GaAgSSe (space group R3m, No. 160); rev-vdW-DF2; cell volume per atom 21 A^3/atom
lead titanium tin oxide (Pb3Ti2SnO9) (space group Cm, No. 8), -0.75% biaxial strain in the (001) plane; PBE; cell volume per atom 14 A^3/atom
dicobalt silicide (space group P63/mmc, No. 194); MACE-MPA-0 (machine-learned potential); cell volume per atom 11 A^3/atom; vs observed: Co2Si (Pnma): volume 10.89 Å³/atom (diffraction)
Ti4C3N (space group Pm-3m); SevenNet-0 (machine-learned potential); cell volume per atom 10 A^3/atom
D022-Ga3Ti; PBE; cell volume per atom 16 A^3/atom; vs observed: volume 15.75 Å³/atom (diffraction)
niobium molybdenum nitride (NbMoN2) (space group P-3m1, No. 164), -2.4% biaxial strain in the (10-10) plane; PBE; cell volume per atom 10 A^3/atom
hafnium tetrachloride (space group P2/c, No. 13); rev-vdW-DF2; cell volume per atom 27 A^3/atom; vs observed: volume 27.35 Å³/atom (diffraction)
ordered CsSnCl1.5Br1.5 (space group P4mm, No. 99); SevenNet-l3i5 (machine-learned potential); cell volume per atom 38 A^3/atom
tantalum (space group Im-3m, No. 229); LDA; cell volume per atom 17 A^3/atom; vs observed: volume 18.06 Å³/atom (diffraction)
PdMg2 (space group Fm-3m); EAM (force field); cell volume per atom 24 A^3/atom
hafnium vanadium carbide (HfV4C3) (space group P63/mmc, No. 194), +1% uniaxial strain along [0001]; GFN1-xTB (tight binding) (remark: doubtful: it relaxed to a cell whose proportions differ from the given one's by over 8%); cell volume per atom 11 A^3/atom
NbAlPbLaO6 (space group P42/mmc, No. 131); r²SCAN; cell volume per atom 12 A^3/atom
ordered Ga0.4Al0.6P0.6As0.4 (space group Cm, No. 8), -3% biaxial strain in the (100) plane; LDA; cell volume per atom 20 A^3/atom
Ga7BAs8 (space group Pm, No. 6); PET-OMAD-S (machine-learned potential); cell volume per atom 21 A^3/atom
zirconium niobium oxide (ZrNbO4) (space group P21, No. 4); LDA; cell volume per atom 11 A^3/atom
BaI2 (space group Pnma); PET-OMat-S+D3(BJ) (machine-learned potential); cell volume per atom 42 A^3/atom; vs observed: volume 42.18 Å³/atom (diffraction)
Mn-Fe-Pt-Ni compound MnFePtNi (space group Pmmm, No. 47), +2.4% biaxial strain in the (001) plane; LDA; cell volume per atom 12 A^3/atom
SiGa (space group I-4m2, No. 119); PET-OMAD-S (machine-learned potential); cell volume per atom 17 A^3/atom
3C-gallium phosphide; PBEsol; cell volume per atom 20 A^3/atom; vs observed: volume 20.24 Å³/atom (diffraction)
ordered W0.25Mo0.75S2 (space group Imm2, No. 44), +0.5% biaxial strain in the (010) plane; GFN1-xTB (tight binding) (remark: doubtful: it relaxed to a cell whose proportions differ from the given one's by over 8%); cell volume per atom 18 A^3/atom
tungsten molybdenum nitride (WMo2N3) (space group P-3m1, No. 164), +1% biaxial strain in the (0001) plane; PBEsol; cell volume per atom 10 A^3/atom
Ag3In2Sn (space group P4/mmm); MACE-MPA-0 (machine-learned potential); cell volume per atom 22 A^3/atom
CdMnSe2 (space group Pm), +2% biaxial strain in the (100) plane; PBEsol; cell volume per atom 26 A^3/atom
stannite-type CZTS; PET-MAD-S 1.6 (machine-learned potential); cell volume per atom 20 A^3/atom; vs observed: Cu2ZnSnS4 (I-4): volume 20.02 Å³/atom (293 K, diffraction)